Calculated properties

- Tl2GeClBr3 (space group Immm): AM05 cell volume per atom 33.0 Å^3/atom
- wolframite-type GaTaO4 (space group P2/c), +2.4% biaxial strain in the (001) plane, other dimensions held: B3LYP calculated minimum direct band gap 5.421 eV, strain energy Es 17.47 meV atom⁻¹, average in-plane normal stress (+ tensile, − compressive) 10.06 GPa
- GaAlSb2O8 (space group P2): r²SCAN+D3(BJ) (remark: doubtful) directionally averaged hole effective mass (harmonic mean) 4.082 m_0
- CdAu (space group P4/mmm): HSE03+SOC cell volume per atom 18.9 Å^3/atom; vs experimental value: CdAu (Pm-3m): volume 18.30 Å³/atom (diffraction)
- AlSc2N3 (space group Immm): PET-MAD-S 1.6 (machine-learned potential) cell volume per atom 10.3 Å^3/atom
- 2H delafossite AlCuO2: PBEsol+DMFT highest long-lived on-site d-electron moment in the paramagnetic (PM) phase 0.000 μB, largest instantaneous d-electron local moment 0.364 μB
- InAl2N3 (space group Imm2), +1% biaxial strain in the (010) plane: DFT-HSE06 calculated band gap Eg 2.89 eV
- ZnRuSr (space group P-6m2): DFT-PBEsol cell volume per atom 21.9 Å^3/atom
- PdF3 (space group R-3c): TPSS electronic density of states near the Fermi level (within about 0.2 eV) 0.618 states/eV per atom
- ZrSnPtS6 (space group P3m1), +1.5% shear strain between [1-100] and [0001]: DD-r²SCANH calculated band gap Eg 1.39 eV
- β-NaFeO2-type MgSiN2: PET-MAD-S 1.6 (machine-learned potential) cell volume per atom 10.6 Å^3/atom
- GaCu3Ba2 (space group Pmm2): DFT-HSE06 E_form -0.11 eV per atom
- Zn3CdMgS5 (space group R3m): DFT (LDA) (remark: doubtful: it includes the strain energy of another functional's geometry) E_form -0.95 eV per atom
- Ga2GeSe (space group I-42d): MACE-MPA-0+D3(BJ) (machine-learned potential) cell volume per atom 23.7 Å^3/atom
- RhIr2ScB2 (space group Cmmm): r²SCAN+D3(BJ)-ATM electronic density of states near the Fermi level (within about 0.2 eV) 0.363 states/eV per atom
- Ga2ZnMgBa (space group I-4m2): DFT-HSE06 (remark: without LO-TO splitting) highest phonon wavenumber at q = 0 (without LO–TO splitting) 226 cm^-1
- PdAuCuSn2 (space group P3m1): BEEF-vdW E_form -0.17 eV per atom
- zinc-blende SiGe (space group F-43m), +2% biaxial strain in the (110) plane: PBEsol on HSE06 bands + spin-orbit coupling 300 K electron mobility averaged over x, y and z 997.0 cm²/(V s), electron mobility at 300 K averaged over directions in the strained plane 1089 cm²/(V s), electron drift mobility at 300 K, perpendicular to the strain plane 813.6 cm²/(V s), hole mobility at 300 K averaged over x, y and z 3249 cm²/(V s), 300 K average hole mobility in the plane of the applied strain 1373 cm²/(V s), 300 K hole mobility in the direction normal to the strained plane 7000 cm²/(V s)
- HgMnSe2 (space group R-3m): AM05 (remark: doubtful: it includes the strain energy of another functional's geometry) E_form -0.31 eV per atom
- orthorhombic SiS2 (space group Ibam), +3% uniaxial strain along [100], other dimensions held: optPBE-vdW lowest zone-center optical phonon frequency (negative if imaginary) 67.37 cm^-1
- NaMg4SbBi2 (space group P4/mmm): HLE17 directionally averaged hole effective mass (harmonic mean) 0.341 m_0
- AlZnCsF6 (space group P312): DFT-r2SCAN E_form -3.29 eV per atom
- Bi3YO4Se2 (space group Amm2): mTASK calculated band gap Eg 2.44 eV
- AgRhIrCa2 (space group Cm): DFT-r2SCAN electronic density of states near the Fermi level (within about 0.4 eV) 0.615 states/eV per atom, largest normal-mode wavenumber at the simulation cell's Brillouin-zone center 237.9 cm^-1, alloy formation enthalpy from the Immm parent compounds Ca2Rh2Ag and Ca2Ir2Ag 16.09 meV atom⁻¹